cubic Mn₃₁ReN₃₂ (space group Pm3̄m); r²SCAN; modulus of elasticity in shear 125 GPa; modulus of elasticity in tension 312 GPa
MnCo4Ga3 (space group Pmmm); r²SCAN; average energy of a set of vacancies 0.49 eV
orthorhombic Y₂Hf₃ (space group Pbcm); r²SCAN; heat of formation 0.0 eV/atom
cubic Rb₂Pb₂O₃ (space group I2₁3); r²SCAN; net magnetic moment μ 0.0 μB/atom
monoclinic BaV₂TeO₈ (space group P2₁/c); r²SCAN; volume per atom 15 Å^3/atom; vs expt.: volume 15.06 Å³/atom (293 K, diffraction)
Ti8C7N (space group Fm-3m); r²SCAN; heat of formation -1.1 eV/atom
trigonal Hg₂GeI₆ (space group P3̄m1); r2SCAN+D4; net magnetic moment μ 0.0 μB/atom
YVO4 (space group I41/amd); HSE; calculated bandgap energy 4.5 eV; vs expt.: band gap 3.8 eV (zircon, single crystal, optical absorption and reflectance)